{"formula": "Ni3In", "sg": "Pm-3m", "expt.": "a = 3.75 Å (powder)", "xc": "GGA-PBEsol", "unit-cell edge length a [Å]": 3.683, "ρ [g/cm^3]": 9.669, "avg. NN distance r_NN [Å]": 2.604, "minimum distance between any two atoms [Å]": 2.604}
{"formula": "ZrIrSi", "sg": "Pnma", "case": "(100) surface, 13.0 Å film", "expt.": "bulk ZrIrSi (C37 (Co2Si type), Pnma): band gap 0 eV (a metal, no gap)", "xc": "SCAN+rVV10", "calculated E_g [eV]": 0.00}
{"formula": "ScAlN2", "sg": "#160", "xc": "HSE06 hybrid DFT", "calculated widest gap in the density of states around E_F [eV]": 3.953, "calculated energy separation between the highest filled and lowest empty states [eV]": 3.953}
{"formula": "In2Ga4P3Sb3", "sg": "P3m1", "xc": "GGA-PBEsol", "formation energy [eV atom⁻¹]": -0.13}
{"formula": "AcHO2", "sg": "P21", "case": "(100) surface, 4.2 Å film", "xc": "HSE06 hybrid DFT", "z_max − z_min of the slab's atomic positions [Å]": 4.088, "minimum distance between any two atoms [Å]": 0.959}
{"formula": "Ca2LaN2", "sg": "R-3m", "xc": "r2SCAN+SOC", "formation energy [eV atom⁻¹]": -1.13}
{"formula": "CrAl4", "case": "(101) surface slab, t_film ≈ 12 Å, surface ∥ parent {215}_tet, In replacing the outermost Al", "xc": "r2SCAN meta-GGA", "magnetic moment [Bohr magnetons per atom]": 0.61}
{"formula": "(11-20) ZnMoF6 surface", "sg": "#148", "case": "slab thickness = 13.0 Å", "xc": "GGA-PBEsol", "electron work function [eV]": 5.59}
{"formula": "Rb5Cl4I", "sg": "C2/m", "case": "(100) surface, 6.8 Å film", "xc": "vdW-DF2", "calculated smallest direct gap [eV]": 2.585}
{"formula": "(110) Ba2MgSeO6 surface", "sg": "#225", "case": "slab thickness = 11.2 Å", "xc": "GGA-PBEsol", "ionization potential [eV]": 5.54}
{"formula": "Ag6SnSb", "sg": "#123", "case": "neutral tin-site vacancy (V(Sn)), relative to the pure elements, supercell of 32 atoms", "xc": "HSE06 hybrid DFT", "remark": "doubtful: it includes the strain energy of another functional's geometry", "E_f [eV]": 0.83}
{"formula": "V3Co", "sg": "Pm-3n", "case": "Li substituting for Co, 1 in 8", "xc": "HSE06 hybrid DFT", "electronic density of states near the Fermi level (within about 0.4 eV) [states/eV per atom]": 0.612}